DFT results

DFT-PBE gives MgGeN2 (space group P3m1) an a of 3.244 Å and a c-axis lattice parameter of 5.418 Å.
DFT-PBEsol predicts that TiSiO4 (space group P2/c) has an a of 5.159 Å, a unit-cell parameter b of 5.176 Å, a c-axis lattice parameter of 5.126 Å, a mass per unit volume of 3.905 g/cm^3, a ⟨dNN⟩ of 1.812 Å and an interaxial angle β in the conventional cell of 119.6 degrees.
DFT-PBEsol predicts that the Co-Pt-Ni compound Co2PtNi2 (space group R3m) has an a of 2.568 Å, a c-axis lattice parameter of 30.55 Å, a mass per unit volume of 12.28 g/cm^3, a ⟨dNN⟩ of 2.458 Å and a min. internuclear distance of 2.415 Å.
DFT (r2SCAN) gives Sn on the Ga site (Sn_Ga) (site 4 of 6) in ordered GaP0.5As0.5 (space group P3m1) (substitution level 1/18) an a of 3.967 Å, a c-axis lattice parameter of 19.29 Å, a mean dopant–neighbour distance over the 4 closest atoms of 2.545 Å and a ΔV/V (per-atom volumes) of 2.072 %.
DFT-PBEsol predicts that Cd on the Cu site (Cd_Cu) in cuprite (Cu2O) (substitution level 1/16) has an a of 4.294 Å, a mean dopant–neighbour distance over the 2 closest atoms of 2.249 Å and a ΔV/V (per-atom volumes) of 3.216 %.
DFT-PBEsol gives C54 TiGe2 an a of 5.002 Å, a unit-cell parameter b of 8.525 Å, a c-axis lattice parameter of 8.727 Å, a mass per unit volume of 6.894 g/cm^3, a ⟨dNN⟩ of 2.607 Å and a min. internuclear distance of 2.607 Å. Experimentally, TiGe2 (Fddd) has a = 8.618, b = 5.037, c = 8.796 Å (powder XRD, on the paper's own axes) and a density of 6.69 g/cm³ (TiSi2 type, X-ray).
DFT-PBEsol gives P on the Ge site (P_Ge) in antifluorite Mg2Ge (space group Fm-3m) (substitution level 1/8) an a of 6.338 Å, a mean dopant–neighbour distance over the 8 closest atoms of 2.777 Å and a ΔV/V (per-atom volumes) of -1.081 %.
DFT-PBE gives WGeSi (space group I4mm) an a of 3.287 Å, a c-axis lattice parameter of 8.081 Å, a mass per unit volume of 10.82 g/cm^3, a ⟨dNN⟩ of 2.648 Å and a min. internuclear distance of 2.645 Å.
DFT-PBE gives SnSi5Ge6 (space group P31m) an a of 6.947 Å and a c-axis lattice parameter of 6.612 Å.
DFT-PBE predicts that the Lu-Ir-Ag-Bi compound Lu2IrAgBi2 (space group R3m) has an a of 4.757 Å and a c-axis lattice parameter of 23.27 Å.
DFT-PBEsol predicts that the Mn-Fe-Pt-Ni compound MnFe2Pt4Ni5 (space group P4mm) has an a of 3.755 Å and a c-axis lattice parameter of 10.60 Å.
DFT-PBEsol predicts that the Ir-Mn-Al compound Ir4Mn3Al (space group Im-3m) has an a of 5.993 Å.
DFT-PBEsol gives hexagonal GaN an a of 3.182 Å, a c-axis lattice parameter of 5.184 Å, a mass per unit volume of 6.120 g/cm^3, a ⟨dNN⟩ of 1.945 Å and a Ga–neighbour distance averaged over the 4 closest atoms of 1.947 Å. In the lab, GaN (P63mc) shows a = 3.189, c = 5.186 Å (wurtzite, single crystal, 5e+19 carriers per cm³, 298 K, high-pressure grown platelets) and a density of 6.15 g/cm³ (wurtzite, 300 K).
DFT-PBEsol gives a sheet of ZrSnN2Cl2 an a of 3.486 Å, a unit-cell parameter b of 6.330 Å, a ⟨dNN⟩ of 2.300 Å, a thickness d from the bottommost to the topmost atom of 6.411 Å and a Zr–neighbour distance averaged over the 4 closest atoms of 2.161 Å.
DFT-PBEsol predicts that tungsten iron cobalt phosphide (WFeCo2P2) (space group Pmn21) has an a of 3.607 Å, a unit-cell parameter b of 5.683 Å, a c-axis lattice parameter of 6.577 Å, a mass per unit volume of 10.34 g/cm^3, a ⟨dNN⟩ of 2.217 Å and a min. internuclear distance of 2.152 Å.
DFT-PBE gives Zn on the Si site (Zn_Si) in α-Pt2Si (substitution level 1/8) (remark: doubtful: the cell's symmetry or starting geometry may have kept it from a lower structure) an a of 4.062 Å, a c-axis lattice parameter of 5.745 Å, a mean dopant–neighbour distance over the 8 closest atoms of 2.547 Å and a ΔV/V (per-atom volumes) of 0.086 %.